{"formula": "VFeSb", "sg": "#216", "case": "under 2 GPa", "xc": "DFT-LDA", "calculated band gap Eg [eV]": 0.29}
{"formula": "ScInAlN₃", "sg": "#156", "case": "under uniaxial strain of +3% in the [0001] direction, other dimensions fixed", "xc": "HSE03", "calculated band gap Eg [eV]": 2.48}
{"formula": "KMgBi", "sg": "P4/nmm", "xc": "r²SCAN", "calculated band gap Eg [eV]": 0.96, "observed": "band gap = 0.02 eV (single crystal, 5.2 K, scanning tunnelling spectroscopy)"}
{"formula": "AlB2-type LuB₂", "xc": "GGA-PBEsol", "calculated band gap Eg [eV]": 0.00}
{"formula": "wurtzite BeO", "sg": "P63mc", "xc": "GGA-PBE", "calculated band gap Eg [eV]": 7.56, "observed": "band gap = 10.6 eV (wurtzite)"}
{"formula": "rhombohedral Al4C3", "sg": "R-3m", "case": "at 12 GPa", "xc": "LDA (VWN)", "calculated band gap Eg [eV]": 1.30, "observed": "Al4C3 (R-3m) at ambient pressure: band gap = 2.3 eV (single crystal, optical absorption)"}
{"formula": "NiAs-type SnCu", "case": "+2.4% equibiaxial strain in (0001)", "xc": "r²SCAN", "calculated band gap Eg [eV]": 0.00}
{"formula": "zinc-blende CdS", "sg": "F-43m", "case": "at 2 GPa", "xc": "PBE0", "calculated band gap Eg [eV]": 2.95, "observed": "CdS (sphalerite, F-43m) at ambient pressure: band gap = 2.42 eV (298 K)"}